Calculated properties

PBEsol predicts that BeZn5Se6 (P3m1) has an enthalpy of formation of -0.7 eV/atom.
PBEsol gives Ag3TiF7 (R3m, No. 160) ([11-20] axis strained uniaxially by +2%) a static relative permittivity of 11.
PBEsol predicts that TaGa (Cmcm, No. 63) has an electron-phonon resistivity at 300 K of 20 μΩ·cm.
GFN1-xTB (tight binding) gives B4N3As (P3m1, No. 156) (ε_biax = +1.2% in the (0001) plane) a calculated VBM–CBM gap of 0.7 eV.
SevenNet-0 (machine-learned potential) gives Cs2RbMg3H9 (R-3m) (-1% uniaxial strain along [11-20]) (remark: without LO-TO splitting) a top zone-centre optical mode of 1082 cm-1.
r²SCAN gives La3AlO (Pm-3m, No. 221) ([110], [001] shear strain component = +2.25%) an electron-phonon resistivity at 300 K of 23 μΩ·cm.
HSE06 predicts that MnNiO2 (Cmmm) (at 8 GPa) (remark: doubtful) has a calculated VBM–CBM gap of 1.2 eV.
r²SCAN gives ordered PbS0.5Se0.5 (C2/m, No. 12) (ε_biax = -2% in the (001) plane) a volume of 27 Å3/atom.
r²SCAN gives CdAlSbTe (R3m, No. 160) a density of 5.037 g/cm3, a nearest-neighbor distance averaged over all atoms of 2.700 Å, a lattice parameter a of 4.466 Å, a c-axis length of 22.27 Å and a mean distance d_avg of the 4 nearest atoms from the Sb site of 2.723 Å.
PBEsol predicts that VCuAl2 (P4/mmm, No. 123) has a volume of 13 Å3/atom.
WC predicts that TaMoRuPt (Pmmm, No. 47) has an average DOS within approximately ±0.2 eV of the Fermi level of 0.731 states/eV per atom and a Fermi velocity averaged over the Fermi surface of 5.708 10⁵ m/s.
SOGGA predicts that InGa2AlAs4 (Pmm2, No. 25) (ε_biax = +0.8% in the (100) plane) (remark: without LO-TO splitting) has a top zone-centre optical mode of 364 cm-1.
r²SCAN predicts that theta-alumina (C2/m, No. 12) has a density of 3.621 g/cm3, a nearest-neighbor distance averaged over all atoms of 1.785 Å, a lattice parameter a of 11.80 Å, a cell parameter along the b axis of 2.909 Å, a c-axis length of 5.619 Å and a conventional-cell β of 104.1 °. Measurements on Al2O3 (C2/m) find a density of 3.56 g/cm³ (θ, monoclinic) and a = 11.86, c = 5.63 Å (powder, X-ray diffraction, on the paper's own axes).
BEEF-vdW predicts that 1T-tantalum diselenide ([11-20] axis strained uniaxially by +0.8%) has a volume of 24 Å3/atom. Experiment gives unstrained TaSe2 (P63/mmc) a volume of 21.58 Å³/atom (diffraction).
LDA predicts that K2ScSbTe2S2 (P2/m) has an effective mass of electrons of 0.39 m0.
optPBE-vdW predicts that TaWAs2 (Imm2, No. 44) has an enthalpy of formation of -0.1 eV/atom.
rMS-RPBEl predicts that Ba2SrNa (F-43m, No. 216) has a volume of 60 Å3/atom.
MACE-MPA-0 (machine-learned potential) gives In3NAsSb (P3m1, No. 156) ([1-100] axis strained uniaxially by +0.5%) an energy difference ΔE with respect to the unstrained lattice of 0.073 meV per atom and a uniaxial stress (+ tensile, − compressive) of 0.185 GPa.
PET-OMAD-S (machine-learned potential) predicts that W3TaSi8 (P4/mmm, No. 123) has a C44 of 163.6 GPa, a Poisson's ratio (Hill) of 0.197, a longitudinal sound speed in the polycrystalline material of 6.502 km/s, an aggregate shear-wave velocity VS of 3.993 km/s and an elastic-constant Debye temperature TD of 549.4 K.
r²SCAN gives LaTaO4 (Cmc21) (-3.6% biaxial strain in the (010) plane) (remark: without LO-TO splitting) a top zone-centre optical mode of 850 cm-1. In the lab, unstrained LaTaO4 (P21/c) shows a highest zone-centre phonon of 832 cm⁻¹ (polycrystal, 97.5% dense, infrared reflectivity fit).
AM05 predicts that Ga3N2As (P3m1) (-2% biaxial strain in the (10-10) plane) has a calculated VBM–CBM gap of 0.0 eV.
rev-vdW-DF2 gives Li4CuNBrCl (Imm2, No. 44) a volume of 16 Å3/atom.
PET-MAD-S 1.6 (machine-learned potential) gives BaCaPt2N2 (P-4m2, No. 115) a volume of 19 Å3/atom.
SevenNet-l3i5 (machine-learned potential) gives Hg3CdSSe3 (R3m, No. 160) an enthalpy of formation of -0.1 eV/atom.
PET-OMAD-S (machine-learned potential) gives silicon disulfide (Pna2_1, No. 33) (ε_biax = +0.75% in the (001) plane) an energy difference ΔE with respect to the unstrained lattice of 0.479 meV per atom and an average in-plane normal stress (+ tensile, − compressive) of 0.468 GPa.
HSE06+D3(BJ) gives ZrTiMo2S8 (Cm, No. 8) a volume of 18 Å3/atom.
M05 predicts that SiGe (P-3m1) (-1.5% biaxial strain in the (0001) plane) has a calculated minimum vertical band gap of 1.834 eV.
PBEsol gives YMgAl4 (F-43m) (remark: doubtful: two programs disagree under PBEsol) an electron-phonon resistivity at 300 K of 44 μΩ·cm.
HSE06 gives CuInTe2 (Cm) a calculated VBM–CBM gap of 0.0 eV. Experimentally, CuInTe2 (I-42d) has a band gap of 1.06 eV.
r²SCAN+D3(BJ)-ATM gives chalcopyrite silver gallium sulfide a static relative permittivity of 9. In experiments on AgGaS2 (I-42d), the static permittivity is 8.41 (average over crystal directions).
SevenNet-l3i5 (machine-learned potential) gives CaMg3Rh4N4 (I4/mmm, No. 139) a Hill-averaged shear modulus GH of 49.06 GPa, an aggregate Young's modulus Y (VRH) of 130.5 GPa, a maximum zone-centre vibrational frequency of the computational cell of 568.4 cm-1, a mixing enthalpy with respect to P4/mmm CaRhN and P4/mmm MgRhN of 45.44 meV per atom, a Poisson's ratio (Hill) of 0.330 and a longitudinal sound speed in the polycrystalline material of 5.664 km/s.
MACE-MPA-0 (machine-learned potential) gives Li5Ni (P-62m, No. 189) (lattice parameters set to Li5Pd values) a frequency of the lowest Γ-point optical mode (negative values denote imaginary frequencies) of 115.9 cm-1.